First-principles data

MgCu2-type ZrZn2
functional: PBE0
volume per atom: 17 Å³/atom
measured: volume = 16.86 Å³/atom (diffraction)

marcasite-type FeSe2 (Pnnm)
functional: rev-vdW-DF2
volume per atom: 16 Å³/atom
measured: volume = 16.52 Å³/atom (198 K, diffraction)